DFT results

Calculations on As2Li8Te in #166 with r²SCAN yield a bulk elastic modulus of 33 GPa. With r2SCAN+U, we obtain for alpha-Cu3O8V2 in #2 a bulk elastic modulus of 65 GPa. Measurements on it find a bulk modulus of 52 GPa (high-pressure synchrotron X-ray diffraction). Calculations on Cu3VSe4 in P-43m with r²SCAN yield a bulk elastic modulus of 40 GPa. Calculations on Ca3CdS4 in #215 with r²SCAN yield a bulk elastic modulus of 45 GPa. With r²SCAN, we obtain for L12 Al3Ti a bulk elastic modulus of 116 GPa. When Al3Ti (I4/mmm) is measured, the bulk modulus is 97 GPa (ultrasonic pulse echo). With r2SCAN+rVV10, we obtain for Br2HLa in #194 a bulk elastic modulus of 26 GPa. Calculations on Fe3Si in #123 with r²SCAN yield a bulk elastic modulus of 166 GPa. With r²SCAN, we obtain for Fe6Ga6Hf in #71 a bulk elastic modulus of 139 GPa. Calculations on AgInMg2Se4 in #31 with r2SCAN+rVV10 yield a bulk elastic modulus of 52 GPa. With r2SCAN+U, we obtain for ZnFe2(AsO4)2(OH)2 in P21/c a bulk elastic modulus of 99 GPa. With r2SCAN+rVV10, we obtain for Ag4(SO4)Te in P213 a bulk elastic modulus of 54 GPa. Calculations on SSn in #63 with r2SCAN+rVV10 yield a bulk elastic modulus of 22 GPa. In the lab, SSn (Pnma) shows a bulk modulus of 36.6 GPa (synchrotron powder XRD under pressure). Calculations on AlCa2NiO5 in #46 with r²SCAN yield a bulk elastic modulus of 147 GPa. With r²SCAN, we obtain for Zr3Sn4Sb2 in C222 a bulk elastic modulus of 97 GPa. With r²SCAN, we obtain for Be3Fe in #221 a bulk elastic modulus of 153 GPa. With r²SCAN, we obtain for PoSr in #225 a bulk elastic modulus of 31 GPa. Calculations on cubic double perovskite BiF6NaRb2 with r²SCAN yield a bulk elastic modulus of 39 GPa. With r2SCAN+rVV10, we obtain for AsInSe in #62 a bulk elastic modulus of 28 GPa. Calculations on chalcopyrite CdGeP2 with r2SCAN+rVV10 yield a bulk elastic modulus of 77 GPa. Calculations on SrMnO2Br in Cmcm with r2SCAN+U yield a bulk elastic modulus of 49 GPa. Calculations on Y2PdSb2 in P-4m2 with r2SCAN+rVV10 yield a bulk elastic modulus of 81 GPa. Calculations on C3Ti2V2 in #12 with r²SCAN yield a bulk elastic modulus of 214 GPa. With r²SCAN, we obtain for zinc-blende GeSn a bulk elastic modulus of 55 GPa. Calculations on Ac3Fe2O9 in #164 with r2SCAN+U yield a bulk elastic modulus of 145 GPa. With r2SCAN+U, we obtain for Mn2TiO4 in P4322 a bulk elastic modulus of 156 GPa. With r2SCAN+rVV10, we obtain for GaO3Si in #162 a bulk elastic modulus of 162 GPa. With r²SCAN, we obtain for Cr8O21 in #2 a bulk elastic modulus of 30 GPa. Calculations on SbSiTe3 in R-3 with r2SCAN+D3 yield a bulk elastic modulus of 24 GPa. With r2SCAN+rVV10, we obtain for MoO6Sc2 in #136 a bulk elastic modulus of 201 GPa. With r²SCAN, we obtain for AlGa2InO6 in #33 a bulk elastic modulus of 119 GPa. With r²SCAN, we obtain for Ni3Si2Y in #12 a bulk elastic modulus of 155 GPa. Calculations on AsInS4 in #82 with r2SCAN+rVV10 yield a bulk elastic modulus of 23 GPa.